CaAg2GeSi (I4mm, no. 107) was studied in HSE03, where its theoretical band gap Eg equals 0.00 eV.
Sr2ScO3F (P4/nmm) was studied in HSE06 hybrid DFT, where its theoretical band gap Eg equals 5.24 eV. Experimentally, Sr2ScO3F (K2MgF4-type layered perovskite, I4/mmm) has a band gap of 5.38 eV (powder, diffuse reflectance spectroscopy).
Within HSE06 hybrid DFT, the (10-11) surface of hcp Ag (P63/mmc) (8.8 Å film) is found to have a theoretical band gap Eg of 0.00 eV. Experimentally, bulk Ag (Fm-3m) has a band gap of 0 eV (a metal, no gap).
Within mBEEF, a (0001) surface slab of La2Pt6Zn (~12 Å thick, indexed on the ordered crystal's axes, outermost Pt replaced by Ir) is found to have a theoretical band gap Eg of 0.00 eV.
NaNiO2 (sodium nickel oxide) (P21/c, no. 14) was studied in HSEsol, where its theoretical band gap Eg equals 2.03 eV.
Within DD-RSH-CAM, Lu2Si2O7 (P43212) is found to have a theoretical band gap Eg of 9.03 eV. As measured, Lu2Si2O7 (C2/m) has an optical gap of 7.15 eV (10 K, exciton peak in synchrotron VUV luminescence excitation).
A (11-20) slab of V2AlN (P63/mmc, no. 194) (t_film = 7.1 Å) was studied in HSEsol, where its theoretical band gap Eg equals 0.00 eV.
A (100) slab of La3PAs2 (Immm, no. 71) (t_film = 8.6 Å) was studied in BEEF-vdW, where its theoretical band gap Eg equals 0.40 eV.
The (10-10) surface of KScSe2 (P-3m1) (13.6 Å film) was studied in HSE06 hybrid DFT, where its theoretical band gap Eg equals 2.64 eV.
Mg3Cu2In2 (P2/m, no. 10) was studied in r2SCAN meta-GGA, where its theoretical band gap Eg equals 0.00 eV.
Within r2SCAN meta-GGA, ScCu3Ag2 (R3m, no. 160) is found to have a theoretical band gap Eg of 0.00 eV.
Within HSE12, a (11-20) surface slab of NaTiS2 (sodium titanium disulfide) (t ≈ 10 Å, outermost Na atoms replaced with K) is found to have a theoretical band gap Eg of 0.00 eV.
Within HSE06 hybrid DFT, the (001) surface of PtAg8 (I4/mmm) (8.0 Å film) is found to have a theoretical band gap Eg of 0.00 eV.
Within AM05, RhMoO5 (Pmma) is found to have a theoretical band gap Eg of 0.00 eV.
Within vdW-DF3-opt1, a (0001) slab of Ta2WCo9 (P-3m1, no. 164) (t_film = 18.6 Å) is found to have a theoretical band gap Eg of 0.00 eV.
Within r2SCAN+D3(BJ)-ATM+SOC, a (001) slab of AgAl (P21/m, no. 11) (t_film = 6.6 Å) is found to have a theoretical band gap Eg of 0.00 eV.
Within r2SCAN meta-GGA, Pb3SnSe3Te (P4mm, no. 99) (remark: doubtful: the gap is so narrow that the bands may be crossed or inverted) is found to have a theoretical band gap Eg of 0.08 eV.
Au2SnBi (P-6m2, no. 187) was studied in HSE06 hybrid DFT, where its theoretical band gap Eg equals 0.00 eV.
Within HSE06@PBE, In2AlP2Sb (Cm) is found to have a theoretical band gap Eg of 1.28 eV.
Within HSE06 hybrid DFT, PbCdSn2Te3Se (Pmmm, no. 47) is found to have a theoretical band gap Eg of 0.00 eV.
Within HSE06 hybrid DFT, a (11-20) slab of In3Ga2P4Sb (R3m, no. 160) (t_film = 8.2 Å) is found to have a theoretical band gap Eg of 1.72 eV.
Within HSE06 hybrid DFT, a (0001) slab of AmCl3 (americium(III) chloride) (P63/m, no. 176) (t_film = 8.2 Å) (remark: doubtful) is found to have a theoretical band gap Eg of 2.22 eV.
Te2O3Cl2 (P-1, no. 2) was studied in HSE06+D3, where its theoretical band gap Eg equals 3.92 eV.
A (010) slab of Sc2PtSn (P21/m, no. 11) (t_film = 6.6 Å) was studied in r2SCAN+SOC, where its theoretical band gap Eg equals 0.00 eV.